Calculated properties

PBEsol run on NiGe3S4 in Pmmm, orthorhombic, with the lattice vectors of SnGe3S4 finished: net magnetization = 0.18 μB/atom
r2SCAN run on Al4BaO7 in C2/c, monoclinic finished: heat of formation = -3.37 eV/atom
MS1 run on Pb3P2Se6 in P-3, trigonal, ε_[1-100] = +1%, uniaxial finished: calculated E_g = 0.99 eV
r2SCAN run on Mg6FeGe2 in P-62m, hexagonal, (11-20) plane strained biaxially by -1.5% (remark: doubtful: the cells may be in different spin or electronic states, so their differences needn't come from the stated change) finished: E_strained − E_unstrained = 2.175 meV atom⁻¹
HSE06 run on InTe in Fm-3m, cubic, ε_[111] = -1.2%, uniaxial finished: calculated E_g = 0.00 eV; vs observed: unstrained InTe (I4/mcm): band gap = 0.22 eV (polycrystal, optical absorption)
B1WC run on MoO3-II finished: strong-absorption edge at α = 10 × 10⁴ cm⁻¹ = 4.290 eV, reflectance R at λ = 589 nm = 17.44 %, refractive index at 589 nm = 2.434, extinction coefficient k at 589 nm = 0.000, refractive index at 193 nm = 1.867, extinction coefficient k at 193 nm = 1.717; vs observed: MoO3 (Pnma): refractive index = 2.3
SevenNet-l3i5 (machine-learned potential) run on GdAgO2 in R-3m finished: heat of formation = -2.22 eV/atom
r2SCAN run on Al3CuLiNiY3 in P-62c, hexagonal, (0001) plane strained biaxially by +1.6% finished: DOS near E_F (about ±0.4 eV) = 0.737 states/eV per atom, E_strained − E_unstrained = 3.191 meV atom⁻¹, mean in-plane normal stress in the tension-positive convention = 1.538 GPa
vdW-DF2 run on WS2 in Pa-3 finished: DOS near E_F (about ±0.4 eV) = 1.170 states/eV per atom, isotropic shear modulus μ (Hill approximation) = 60.02 GPa, Hill-averaged Young's modulus = 155.3 GPa, energy difference ΔE with respect to the trigonal prismatic 2H phase = 551.5 meV atom⁻¹, ν_VRH = 0.294, longitudinal sound speed in the polycrystalline material = 5.309 km/s; vs observed: WS2 (P63/mmc): Young's modulus = 302.4 GPa (monolayer)
HSE06 run on Al6NiIrRu4 in P4mm, tetragonal finished: calculated E_g = 0.00 eV
LDA run on CrNaSe2 in P-3m1, trigonal (remark: without LO-TO splitting) finished: highest Γ-point phonon frequency = 271 cm^-1
PBEsol run on Y2Co6Al3B in P-6m2, -2% uniaxial strain along [0001] finished: lattice parameter a = 5.209 Å, c = 6.820 Å, volumetric mass density = 6.458 g/cc, mean nearest-neighbour (NN) spacing = 2.307 Å, shortest B–neighbor distance in the first coordination shell = 2.094 Å, longest B–neighbour distance in the first coordination sphere = 2.094 Å
DD-r²SCANH run on Ca2Cs2H2Cl3F in C2/m, monoclinic finished: calculated E_g = 6.59 eV
LDA run on Li3NbO4 in I4/mmm (remark: doubtful: it includes the strain energy of another functional's geometry) finished: heat of formation = -2.67 eV/atom
r²SCAN+D3(BJ) run on Tl2Ga2S3Se in R3m finished: volumetric mass density = 5.939 g/cc, mean nearest-neighbour (NN) spacing = 2.495 Å, lattice parameter a = 3.817 Å, c = 48.09 Å, average of the 4 shortest interatomic distances from the Tl site = 2.629 Å
HSE06 run on MgB4 in Pnma, orthorhombic finished: electron band mass = 0.44 m_e
r2SCAN run on MnBa3Sb2O6 in P-3m1, trigonal finished: net magnetization = 0.37 μB/atom
r2SCAN run on AlZnY in P63/mmc, hexagonal, (0001) plane strained biaxially by -1.2% finished: E_strained − E_unstrained = 3.084 meV atom⁻¹, mean in-plane normal stress in the tension-positive convention = -2.107 GPa
HSE06 run on Al4Ga3Ba2Ge in P-4m2, tetragonal, biaxially strained by +4.5% in the (001) plane, cell otherwise fixed finished: calculated E_g = 0.00 eV
HSE06 run on InAuSr in Pnma, orthorhombic finished: atomic volume = 26.6 Å3/atom
PBEsol run on Sr2MgH6 in P-3m1, +1% uniaxial strain along [11-20] finished: calculated E_g = 2.43 eV
r²SCAN+D3(BJ) run on C4H5N3O5 in P-1, triclinic, (001) plane strained biaxially by -3.6% (remark: doubtful) finished: hole effective mass m_h* harmonically averaged over directions = 5.077 m_e
PET-OMAD-S (machine-learned potential) run on ReRh3As4 in Pm, monoclinic, (001) plane strained biaxially by +2% finished: E_strained − E_unstrained = 9.475 meV atom⁻¹, mean in-plane normal stress in the tension-positive convention = 4.844 GPa
TASK run on face-centered cubic Ar (remark: doubtful) finished: hole effective mass m_h* harmonically averaged over directions = 4.316 m_e